Simulation summary

r2SCAN+U gives RbTlCr2V6O16 [P1] a ρ_calc of 5.38 g/cm³ and a formation energy ΔEcp relative to the most competing phases of 18 meV per atom.
r²SCAN predicts that Bi1 K1 O6 Sr1 Te1 [P2_1] has a modulus of rigidity of 46 GPa and a tensile modulus of 121 GPa.
r²SCAN gives Fe7 O12 [Im-3] a heat of formation of -1.45 eV/atom.
r²SCAN predicts that As4 Ga6 Ge1 Se4 Te1 [P1] has a ρ_calc of 5.20 g/cm³, a formation energy ΔEcp relative to the most competing phases of 36 meV per atom and an E_coh of 3.26 eV/atom.
HSE06 gives GaAl3N4 [R3m] an average volume per atom of 10.6 Å³/atom.
r²SCAN predicts that Re1 Si1 Tc2 [P4/mmm] has a calculated band gap of 0.00 eV.
Boltzmann equation in PET-MAD, on a structure that the potential relaxed and DFT didn't predicts that Cu1 O5 Pd4 [Cccm] (temperature: 300) has a MLIP-BTE ⟨κ_lat⟩ at room temperature of 35.83 W m-1 K-1, a largest principal value of the lattice thermal conductivity tensor at room temperature (machine learning interatomic potential, phonon BTE) of 40.05 W m-1 K-1, a lattice contribution to the thermal conductivity at room temperature, minimized over direction (Boltzmann equation, ML interatomic potential) of 28.89 W m-1 K-1, a lattice thermal conductivity anisotropy ratio κ_max/κ_min at room temperature (BTE, machine-learned potential) of 1.39, a MLIP-BTE average κ_lat at room temperature with no isotope scattering of 38.16 W m-1 K-1 and a phonon ⟨Γ/ω⟩ at room temperature (MLIP, BTE) of 0.63 %.
Meep, on r2SCAN with the gap of HSE06 predicts that O3 Rh1 Y1 [Pnma] has a wire-grid polarizer extinction ratio at 193 nm of 32.3 dB and an optical transmission through the wire-grid polarizer (WGP) at 193 nm of 28 %.
r2SCAN+U gives Fe1 O4 Sb1 [I4_1md] a calculated band gap of 1.88 eV.
r²SCAN gives Al1 Ca1 H24 Ir2 Re1 Y4 [P3m1] an average volume per atom of 10.1 Å³/atom.
r²SCAN predicts that rhombohedral Ni3C has a modulus of rigidity of 71 GPa and a tensile modulus of 193 GPa.
r²SCAN gives AgCd2InSb4 [Pc] a magnetic moment of 0.00 μ_B/atom.
HSE06 predicts that Pt1 Si1 Ti1 [Pnma] (NM calculation) has a calculated band gap of 0.00 eV.
r²SCAN predicts that TiW3N6 [P63/mcm] has an average volume per atom of 11.1 Å³/atom.
derived from displacements and Berry phases for the dielectric response (r2SCAN+U) predicts that Gd2CuMnO6 [P21/m] has a mean wavenumber of the polar vibrational modes of 238 cm^-1.
HSE06 gives tetragonal YOF [P4/nmm] a calculated band gap of 6.64 eV. When YOF (R-3m) is measured, the band gap is 7.2 eV (powder).